WC predicts that Al₂Ru (No. 139) (+2% uniaxial strain along [110]) has an atomic volume of 14.0 Å3/atom. r²SCAN predicts that KAgCl3 (R-3c) (started as R3c) has an atomic volume of 25.6 Å3/atom. PET-OMat-S (machine-learned potential) gives ordered Ba₀.₅Ca₀.₅Cu₄P₂ (No. 12) (+0.75% biaxial strain in the (100) plane) an atomic volume of 16.7 Å3/atom. r²SCAN gives ordered K₀.₂₅Rb₀.₇₅LiTe (No. 38) an atomic volume of 32.0 Å3/atom. HISS predicts that chalcopyrite-type zinc tin antimonide (+1.5% uniaxial strain along [100]) has an atomic volume of 31.3 Å3/atom. r²SCAN gives RuHf₅ (No. 123) an atomic volume of 20.4 Å3/atom. Stillinger-Weber (force field) gives ordered Cd₀.₆₂₅Hg₀.₃₇₅S (No. 156) (P3m1 order with 12% unlike pairs) an atomic volume of 24.9 Å3/atom. When C5H4O3 (P21/c) is measured, the volume is 10.32 Å³/atom (293 K, diffraction). rVV10 gives C5H4O3 (P21/c) an atomic volume of 9.6 Å3/atom. rev-vdW-DF2 gives Nb₂WS₆ (No. 187) an atomic volume of 19.2 Å3/atom. r²SCAN gives ordered In₀.₂Ga₀.₂Al₀.₆Sb (No. 160) (+1.5% biaxial strain in the (0001) plane) an atomic volume of 31.2 Å3/atom. r²SCAN predicts that Al₂CrTa₃C₂ (No. 156) (+1% biaxial strain in the (0001) plane) has an atomic volume of 13.7 Å3/atom. PBEsol+U gives Sr2ZrTiO6 (Fm-3m) an atomic volume of 13.1 Å3/atom.